Calculated properties

crystal & space group & system & expt. & theory & result \\
\hline
tetragonal AgBi2Li5 & I-42d & - & - & PBE & net spin moment 0.00 μB/atom \\
NaGeCl3 & R3c & - & - & HSE06 & theoretical band gap 4.37 eV \\
orthorhombic N3WY & Pna21 & - & - & r2SCAN & ΔH_f -1.19 eV per atom \\
NaLa6OsI12 & R-3 & - & volume = 42.10 Å³/atom (diffraction) & r2SCAN+rVV10 & volume per atom 41.3 Å^3/atom \\
cubic perovskite KNiF3 & Pm-3m & - & density = 3.986 g/cm³ (cubic perovskite, 298 K, X-ray density) & PBE & mass density 3.84 g/cm³; ΔE vs. competing phases -23 meV atom⁻¹; cohesive energy of the solid 4.02 eV per atom \\
tetragonal As2Eu4O & I4/mmm & - & - & r2SCAN & largest atom-resolved magnetic moment 6.82 μ_B; magnetization 1.82 T; magnitude of the spin polarization at the Fermi level 99 %; lowest energy among non-FM spin configurations, referenced to FM 10 meV per magnetic atom \\
cubic C6Cs2IrLiN6 & Fm-3m & gap: HSE06, wavelength: 589, thickness: 500 & - & r2SCAN+rVV10 with independent particles and HSE06's gap, at long wavelengths & long-wavelength refractive index (IPA) 1.71; zero-frequency birefringence at the independent-particle level 0.000 \\
orthorhombic CdCl4Mn & Fdd2 & - & - & r2SCAN+U & maximum altermagnetic spin splitting 0.43 eV; average AM spin splitting 0.043 eV; energy of the lowest non-altermagnetic order relative to the lowest altermagnetic order 2.4 meV per magnetic atom \\
hexagonal C3Mo2V & P63/mmc & - & - & PBE & volume per atom 10.1 Å^3/atom \\
orthorhombic As2K2Ni & Cmcm & double counting: fixed, kelvin: 600 & - & PBEsol+DMFT at 600 K with a fixed double counting, paramagnetic & charge gap of the paramagnetic DMFT solution 0.6 eV; maximum single-axis long-lived local moment of the paramagnetic phase from DMFT 0.0 μ_B; largest DMFT instantaneous on-site magnetic moment (z component) 0.92 μ_B \\
chalcopyrite copper gallium telluride(101) slab & - & - & - & r2SCAN & E_surf 0.43 J/m^2 \\
triclinic Br12Li5Tl3 & P-1 & - & - & r2SCAN+rVV10 & volume per atom 26.4 Å^3/atom \\
tetragonal BiClCs4 & I41/a & - & - & PBE & mass density 3.42 g/cm³; ΔE vs. competing phases 44 meV atom⁻¹; cohesive energy of the solid 2.00 eV per atom; density of states at the Fermi level 0.04 per eV per atom \\
trigonal CoO5Zn4 & P3m1 & - & - & r2SCAN+U & mass density 5.61 g/cm³; ΔE vs. competing phases 2 meV atom⁻¹ \\
cubic Pd3Rh & Pm-3m & - & - & PBE & mass density 11.70 g/cm³; ΔE vs. competing phases 75 meV atom⁻¹; cohesive energy of the solid 4.14 eV per atom; density of states at the Fermi level 1.89 per eV per atom \\
rhombohedral CrO3 (chromium trioxide) & R3m & - & - & PBE & net spin moment 0.00 μB/atom \\